compound	space group	system	experiment	method	volume [Å³/atom]
orthorhombic Ni2GeTi	Pmmn	-	-	PBE	12.8
Ti2NbTa2C5	C2/m	+0.75% biaxial strain in the (100) plane	-	SevenNet-0 (machine-learned potential)	11.0
monoclinic ordered WS0.25Se1.75	Pm	-	-	PBE+D3(BJ)	19.6
Co4GeSi3	R3	-1% biaxial strain in the (0001) plane	-	PBE	11.2
monoclinic SiGe2N4	P21/m	-	-	PBEsol	11.9
rhombohedral TaMo	R-3m	-	-	PBEsol	16.3
VCo2NiSi2	P21/m	-	-	SCAN	11.1
CoFe	Pm-3m	-	volume = 11.66 Å³/atom (diffraction)	r²SCAN	11.4
cubic niobium-tin (Nb3Sn)	Pm-3m	-	Nb3Sn (Pm-3n): volume = 18.42 Å³/atom (diffraction)	PET-MAD-S 1.6 (machine-learned potential)	18.8
trigonal ZrPCl	P3m1	+1.6% biaxial strain in the (0001) plane	-	PBE+D3(BJ)	23.5
Ag2Mn2AsSb	P4mm	-	-	PET-OMat-S (machine-learned potential)	18.8
monoclinic bismuth antimonide (BiSb)	P2/c	-1% biaxial strain in the (001) plane	-	AM05	32.9